First-principles data

- trigonal Ba$_5$Nb$_4$O$_{15}$ (No. 164): HSE06 theoretical least direct gap 4.16 eV; vs experiment: smallest direct gap 3.9 eV (powder, diffuse reflectance)
- triclinic BiO$_{22}$RuSr$_4$V$_6$ (No. 1): HSE06 theoretical least direct gap 2.05 eV